Calculated properties

| compound | space group | system | method | result | observed |
|---|---|---|---|---|---|
| Na3Mn6O13 | No. 12 | - | PBE+U | lattice parameter a 14.54 Å; b-axis length 3.849 Å; cell length c 9.089 Å; conventional unit-cell parameter β 100.0 ° | - |
| InCu3O2 | No. 166 | +3.6% biaxial strain in the (0001) plane | DFT (PBEsol) | lattice parameter a 5.941 Å; cell length c 9.263 Å; volumetric mass density 5.938 g/cm3; mean NN distance 1.932 Å; min. In–1NN distance 2.461 Å; maximum first-shell bond length around indium 2.461 Å | - |
| HfZrW2Cr2 | No. 44 | - | DFT (PBEsol) | lattice parameter a 5.107 Å; b-axis length 5.269 Å; cell length c 7.247 Å; volumetric mass density 12.63 g/cm3; mean NN distance 2.706 Å; min. W–1NN distance 2.577 Å | - |
| Cu2ZnTiS4 | No. 121 | - | DFT (PBEsol) | lattice parameter a 5.315 Å; cell length c 10.39 Å; volumetric mass density 4.170 g/cm3; mean NN distance 2.274 Å; d_min(Cu–any atom) 2.264 Å | - |
| rutile WO2 | P42/mnm | +1.2% biaxial strain in the (001) plane | DFT (PBEsol) | lattice parameter a 5.026 Å; cell length c 2.658 Å; volumetric mass density 10.68 g/cm3; mean NN distance 1.988 Å; min. O–1NN distance 1.988 Å; maximum first-shell bond length around oxygen 2.054 Å | unstrained WO2 (δ, P21/c): density 10.82 g/cm³ (theoretical (X-ray) density) |
| gallium (Ga) | No. 220 | -1% biaxial strain in the (111) plane | r2SCAN meta-GGA | lattice parameter a 5.960 Å; volumetric mass density 6.563 g/cm3; mean NN distance 2.771 Å; min. Ga–1NN distance 2.771 Å; perpendicular strain ε_⊥ along the (111) normal 1.057 % | unstrained Ga (Cmce): density 5.907 g/cm³ (at STP) |
| Al4GaN5 | No. 160 | -1.6% biaxial strain in the (0001) plane | DFT (PBEsol) | lattice parameter a 3.063 Å; cell length c 38.36 Å; volumetric mass density 3.960 g/cm3; mean NN distance 1.884 Å; min. Ga–1NN distance 1.908 Å; maximum first-shell bond length around gallium 1.947 Å | - |
| hexagonal close-packed lutetium | - | - | DFT (PBEsol) | lattice parameter a 3.449 Å; cell length c 5.358 Å; volumetric mass density 10.53 g/cm3; mean NN distance 3.338 Å | a = 3.505, c = 5.549 Å (hcp, 297 K), density 9.84 g/cm³ (α, hcp, 293 K) |
| AgBSi | No. 194 | at 10 GPa | DFT (PBEsol) | lattice parameter a 3.378 Å; cell length c 7.733 Å; volumetric mass density 6.378 g/cm3; mean NN distance 2.216 Å; min. Si–1NN distance 1.950 Å; maximum first-shell bond length around silicon 1.950 Å | - |
| Mo4Se3Te5 | No. 6 | +2% biaxial strain in the (001) plane | PBE+D3(BJ) | lattice parameter a 6.346 Å; b-axis length 3.441 Å; cell length c 12.83 Å; volumetric mass density 7.508 g/cm3; mean NN distance 2.630 Å; min. Te–1NN distance 2.694 Å | - |
| SiGe | No. 156 | at 4 GPa | DFT (PBE) | lattice parameter a 3.899 Å; cell length c 12.79 Å; volumetric mass density 3.974 g/cm3; mean NN distance 2.371 Å | - |
| Na2Mn2AsSb | No. 99 | -2.25% biaxial strain in the (001) plane | DFT (PBEsol) | lattice parameter a 4.069 Å; cell length c 7.368 Å; volumetric mass density 4.799 g/cm3; mean NN distance 2.706 Å; min. As–1NN distance 2.486 Å; maximum first-shell bond length around arsenic 2.486 Å | - |
| B20 PtAl | P213 | - | r2SCAN meta-GGA | lattice parameter a 4.878 Å; volumetric mass density 12.71 g/cm3; mean NN distance 2.604 Å; d_min(Pt–any atom) 2.604 Å | a = 4.863 Å (FeSi type, powder XRD with LaB6 standard), density 12.8 g/cm³ (X-ray) |
| AlBNP | No. 156 | +1% biaxial strain in the (0001) plane | DFT (PBE) | lattice parameter a 3.205 Å; cell length c 5.316 Å; volumetric mass density 2.906 g/cm3; mean NN distance 1.784 Å; min. P–1NN distance 1.998 Å; maximum first-shell bond length around phosphorus 1.998 Å | - |
| alpha-tin monoxide | No. 129 | +0.5% biaxial strain in the (001) plane | PBE+D3(BJ) | lattice parameter a 3.856 Å; cell length c 4.742 Å; volumetric mass density 6.344 g/cm3; mean NN distance 2.246 Å; min. Sn–1NN distance 2.246 Å; maximum first-shell bond length around tin 2.246 Å | unstrained SnO (P4/nmm): density 6.45 g/cm³ (given as specific gravity); unstrained SnO (tetragonal, P4/nmm): a = 3.77 Å |
| SnGeSSe | No. 160 | - | r2SCAN meta-GGA | lattice parameter a 3.979 Å; cell length c 21.62 Å; volumetric mass density 5.082 g/cm3; mean NN distance 2.673 Å | - |
| Sc5InN6 | No. 65 | +0.75% biaxial strain in the (100) plane | DFT (PBE) | lattice parameter a 4.530 Å; b-axis length 13.78 Å; cell length c 4.585 Å; volumetric mass density 4.918 g/cm3; mean NN distance 2.245 Å; min. In–1NN distance 2.265 Å | - |
| K4BePAs | R3m | - | DFT (PBE) | lattice parameter a 5.663 Å; cell length c 25.67 Å; volumetric mass density 1.896 g/cm3; mean NN distance 2.786 Å; min. Be–1NN distance 1.990 Å; maximum first-shell bond length around beryllium 2.096 Å | - |
| MgZnO2 | No. 115 | - | DFT (PBEsol) | lattice parameter a 3.238 Å; cell length c 9.039 Å; volumetric mass density 4.265 g/cm3; mean NN distance 1.971 Å; min. Mg–1NN distance 1.967 Å; maximum first-shell bond length around magnesium 1.982 Å | - |
| SnPt2S6 | No. 164 | +2% biaxial strain in the (0001) plane | PBE+D3(BJ) | lattice parameter a 3.673 Å; cell length c 14.86 Å; volumetric mass density 6.704 g/cm3; mean NN distance 2.471 Å; min. Sn–1NN distance 2.584 Å; maximum first-shell bond length around tin 2.584 Å | - |
| MgHg2ZnTe4 | No. 6 | at 3 GPa | DFT (PBEsol) | lattice parameter a 7.601 Å; b-axis length 4.429 Å; cell length c 7.717 Å; volumetric mass density 6.799 g/cm3; mean NN distance 2.666 Å; mean bond length between the Hg site and its 4 nearest neighbours 2.755 Å | - |
| β-silicon tetrabromide | - | - | r2SCAN+D3(BJ) | lattice parameter a 10.06 Å; b-axis length 6.681 Å; cell length c 10.17 Å; volumetric mass density 3.456 g/cm3; mean NN distance 2.194 Å; conventional unit-cell parameter β 102.2 ° | a = 10.285, b = 6.763, c = 10.377 Å (single crystal, 271 K, single-crystal X-ray diffraction, on the paper's own axes); SiBr4 (cubic, Pa-3): density 3.292 g/cm³ (194 K) |
| MoReS3Se | No. 187 | - | PBE+D3(BJ) | lattice parameter a 3.138 Å; cell length c 24.69 Å; volumetric mass density 7.213 g/cm3; mean NN distance 2.418 Å | - |
| LiTi3O4 | Cmmm | at 10 GPa | r2SCAN meta-GGA | lattice parameter a 5.896 Å; b-axis length 8.127 Å; cell length c 2.905 Å; volumetric mass density 5.119 g/cm3; mean NN distance 2.004 Å; min. O–1NN distance 1.932 Å | - |
| RbAgCrF6 | No. 74 | - | PBE+U | lattice parameter a 7.503 Å; b-axis length 7.591 Å; cell length c 10.54 Å | - |
| barium iron niobate (Ba2FeNbO6) | No. 123 | - | DFT (PBE) | lattice parameter a 4.038 Å; cell length c 8.442 Å; volumetric mass density 6.265 g/cm3; mean NN distance 2.160 Å | - |
| ZrRuCo5Ge6 | No. 35 | +1.5% biaxial strain in the (010) plane | DFT (PBEsol) | lattice parameter a 5.055 Å; b-axis length 8.814 Å; cell length c 7.840 Å; volumetric mass density 8.773 g/cm3; mean NN distance 2.455 Å; min. Zr–1NN distance 2.667 Å | - |
| V2WMoS8 | No. 25 | -0.8% biaxial strain in the (010) plane | PBE+D3(BJ) | lattice parameter a 3.120 Å; b-axis length 11.82 Å; cell length c 5.414 Å; volumetric mass density 5.307 g/cm3; mean NN distance 2.348 Å; min. V–1NN distance 2.333 Å | - |
| Cd6HgTe7 | No. 160 | +1.5% uniaxial strain along [0001] | DFT (PBE) | lattice parameter a 4.674 Å; cell length c 81.58 Å; volumetric mass density 5.708 g/cm3; mean NN distance 2.876 Å; min. Te–1NN distance 2.873 Å; maximum first-shell bond length around tellurium 2.897 Å | - |
| Ta8C3N5 | Pmmm | Pmmm order with 58% unlike pairs | DFT (PBE) | lattice parameter a 3.126 Å; b-axis length 4.414 Å; cell length c 12.78 Å; volumetric mass density 14.64 g/cm3; mean NN distance 2.189 Å | - |
| Ga2SiO5 | No. 58 | -0.5% biaxial strain in the (010) plane | DFT (PBE) | lattice parameter a 8.063 Å; b-axis length 8.271 Å; cell length c 5.793 Å; volumetric mass density 4.255 g/cm3; mean NN distance 1.747 Å; min. O–1NN distance 1.645 Å | - |
| HfFe6Ga6 | No. 71 | - | DFT-LDA | lattice parameter a 4.863 Å; b-axis length 8.113 Å; cell length c 8.362 Å; volumetric mass density 9.381 g/cm3; mean NN distance 2.467 Å | - |